Calculated properties

Experiment gives unstrained AlBaGeH (P3m1) a volume of 21.32 Å³/atom (300 K, diffraction). AlBaGeH (P3m1, trigonal) (+1% uniaxial strain along [0001]) was studied in DFT (PBEsol), where its volume equals 20.8 Å³/atom.
Within HSE06 hybrid DFT, ZnCa<sub>2</sub>NSb (P2<sub>1</sub>/m, monoclinic) (+1% biaxial strain in the (100) plane) is found to have a volume of 22.4 Å³/atom.
Within DFT (PBEsol), Sr4MgZnSb4 (Cm) (+1.5% biaxial strain in the (001) plane) is found to have a volume of 32.4 Å³/atom.
Ga<sub>4</sub>NPAs<sub>2</sub> (I-42m, tetragonal) was studied in r2SCAN meta-GGA, where its volume equals 18.8 Å³/atom.
Zr<sub>6</sub>Sc<sub>2</sub>AsP<sub>3</sub> (Amm2, orthorhombic) was studied in DFT (PBEsol), where its volume equals 18.3 Å³/atom.
Within r2SCAN meta-GGA, LaLuSbBi (R3m, rhombohedral) is found to have a volume of 32.4 Å³/atom.
the Zn-Al-Ga compound Zn<sub>8</sub>AlGa (C2/m, monoclinic) (-1% biaxial strain in the (001) plane) was studied in r2SCAN+D4, where its volume equals 14.5 Å³/atom.
As measured, Ca2In (Pnma) has a volume of 32.53 Å³/atom (diffraction). the Ca-In compound Ca<sub>2</sub>In (Cmcm, orthorhombic) was studied in DFT-LDA (remark: doubtful: the cell's symmetry or starting geometry may have kept it from a lower structure), where its volume equals 30.2 Å³/atom.
Cu2CdTiSe4 (Fmm2) was studied in r2SCAN meta-GGA, where its volume equals 23.3 Å³/atom.
the calcium magnesium gold nitride Ca<sub>2</sub>MgAuN (P4/mmm, tetragonal) was studied in optB86b-vdW, where its volume equals 19.7 Å³/atom.
Within r2SCAN meta-GGA, Ga<sub>5</sub>N<sub>2</sub>PSb<sub>2</sub> (R3m, rhombohedral) (at 7.5 GPa) is found to have a volume of 17.0 Å³/atom.
Aurivillius-phase Nb<sub>2</sub>Bi<sub>2</sub>BaO<sub>9</sub> was studied in MACE-MPA-0+D3(BJ) (machine-learned potential), where its volume equals 14.0 Å³/atom.
Measurements on SnO2 (P42/mnm) find a volume of 11.91 Å³/atom (diffraction). fluorite-type SnO<sub>2</sub> was studied in r2SCAN+D3(BJ), where its volume equals 10.8 Å³/atom.
VCu<sub>2</sub>Te<sub>3</sub>Se (Cm, monoclinic) was studied in r2SCAN+D3(BJ), where its volume equals 26.2 Å³/atom.
Experimentally, TiS (P63/mmc) at ambient pressure has a volume of 15.18 Å³/atom (diffraction). Within HSE06 hybrid DFT, NiAs-type TiS (at 3 GPa) is found to have a volume of 14.1 Å³/atom.
Ga<sub>2</sub>Cu<sub>2</sub>STe<sub>3</sub> (P1, triclinic) was studied in DFT (PBEsol), where its volume equals 24.5 Å³/atom.
the Mo-Cr-Pt compound MoCrPt<sub>6</sub> (P4/mmm, tetragonal) (+1% biaxial strain in the (100) plane) was studied in MACE-MPA-0 (machine-learned potential), where its volume equals 15.5 Å³/atom.
Experiment gives Li2ZnGeS4 (Pc) a volume of 19.84 Å³/atom (296 K, diffraction). Within SevenNet-l3i5+D3(BJ) (machine-learned potential), Li2ZnGeS4 (Ama2) is found to have a volume of 19.4 Å³/atom.
In the lab, unstrained WNi4 (I4/m) shows a volume of 11.67 Å³/atom (diffraction). the W-Ni compound WNi<sub>4</sub> (I4/m, tetragonal) (+3% biaxial strain in the (110) plane) was studied in r2SCAN meta-GGA, where its volume equals 11.7 Å³/atom.
Within DFT (PBEsol), the iridium platinum germanide IrPt<sub>2</sub>Ge<sub>4</sub> (C2/m, monoclinic) is found to have a volume of 16.7 Å³/atom.
Within DFT (PBEsol), the Ta-Ni-Pt compound Ta<sub>2</sub>NiPt (Pmm2, orthorhombic) (at 2 GPa) is found to have a volume of 14.9 Å³/atom.
LiSmSe2 (R-3m) was studied in DFT (PBEsol), where its volume equals 23.1 Å³/atom.
Within DFT (PBEsol), Ni3HgAlGa (Pmmm) (+1% biaxial strain in the (001) plane) is found to have a volume of 12.9 Å³/atom.
Experimentally, unstrained SnPt3 (Pm-3m) has a volume of 16.00 Å³/atom (diffraction). L12 SnPt<sub>3</sub> (Pm-3m, cubic) (-2% uniaxial strain along [111]) was studied in PET-OMAD-S (machine-learned potential), where its volume equals 16.0 Å³/atom.